PET-OMat-S (machine-learned potential) run on Ga2B2N2SbAs (Cm) finished: volume = 14.3 Å³/atom
r²SCAN run on Y3Au2CuAl3 (No. 189) finished: volume = 20.2 Å³/atom
r²SCAN run on BeO (P42/mnm), +4.5% biaxial strain in the (110) plane finished: volume = 7.6 Å³/atom; vs expt.: unstrained BeO (P42/mnm): volume 6.97 Å³/atom (diffraction)
r²SCAN run on PbSn3Se4 (No. 65) finished: volume = 27.8 Å³/atom
optB88-vdW run on ScPo (No. 194) finished: volume = 28.5 Å³/atom; vs expt.: volume 26.50 Å³/atom (diffraction)
HSE run on chalcopyrite AgInSe2, -1.5% [110] uniaxial strain finished: volume = 28.1 Å³/atom; vs expt.: unstrained AgInSe2 (I-42d): volume 27.27 Å³/atom (diffraction)
r²SCAN run on AlNb2W3 (P2/m) finished: volume = 16.4 Å³/atom
r²SCAN run on SrAgSi3 (I4mm) finished: volume = 19.7 Å³/atom
SevenNet-l3i5 (machine-learned potential) run on BaPdInZn2 (No. 107) finished: volume = 25.0 Å³/atom
HSE run on LaSn2Sb (No. 123) finished: volume = 27.5 Å³/atom
GGA-PBEsol run on BaSrMnWO6 (F-43m) finished: volume = 13.0 Å³/atom
HSE run on Zr2As (I4/mmm) finished: volume = 19.5 Å³/atom
r²SCAN+D3(BJ) run on Mg2Hf2AsP3 (Pm) finished: volume = 18.8 Å³/atom
GGA-PBEsol run on rock-salt MgSe (Fm-3m) finished: volume = 20.2 Å³/atom
LDA run on GaSbO4 (P21/c) finished: volume = 10.9 Å³/atom
rVV10 run on NbTiPtSe6 (No. 156) finished: volume = 22.8 Å³/atom